Computed values

AgI [Fm-3m] | PBEsol | volume: 26.8 Å³ per atom [lab value: AgI (P6mm): volume = 34.45 Å³/atom (diffraction)]
rhombohedral Ni2Fe3 [R-3m] | EAM (force field) | volume: 11.6 Å³ per atom
monoclinic ordered Mg0.25Cd0.25Zn0.125Hg0.375Te [Cm] | PET-MAD-S 1.6 (machine-learned potential) | volume: 34.0 Å³ per atom
trigonal Ga3Ni2 [P-3m1] | PET-OMat-S (machine-learned potential) | volume: 14.1 Å³ per atom [lab value: volume = 13.89 Å³/atom (diffraction)]
monoclinic Al3Ta3C5 [Cm] | MACE-MPA-0 (machine-learned potential) | volume: 11.5 Å³ per atom
theophrastite (H2NiO2) | r2SCAN+rVV10 | volume: 7.4 Å³ per atom [lab value: volume = 7.80 Å³/atom (293 K, diffraction)]
cubic CoSe2 [Pa-3] | PBE | volume: 16.7 Å³ per atom [lab value: volume = 16.76 Å³/atom (diffraction)]
gamma-InSe [R3m] | PBE+D3(BJ) | volume: 29.3 Å³ per atom
cubic SnTa6Sb [Pm-3] | SevenNet-l3i5 (machine-learned potential) | volume: 18.8 Å³ per atom
ScInAl2O6 [R3] | WC | volume: 10.0 Å³ per atom
tetragonal ordered Sn0.75Ge0.25 [I-42d] | GFN1-xTB (tight binding) | volume: 20.7 Å³ per atom
Ga4Sb2AsP [P-42m] | r²SCAN | volume: 25.0 Å³ per atom
hexagonal NbP [P-6m2] | SevenNet-l3i5 (machine-learned potential) | volume: 16.1 Å³ per atom
monoclinic W2PN3 [Cm] | PET-OMat-S (machine-learned potential) | volume: 11.2 Å³ per atom
monoclinic Ga2S3 [Cc] | PBE | volume: 23.0 Å³ per atom [lab value: volume = 21.34 Å³/atom (294 K, diffraction)]
trigonal Pb6SeTe5 [P-3m1] | PBEsol | volume: 32.5 Å³ per atom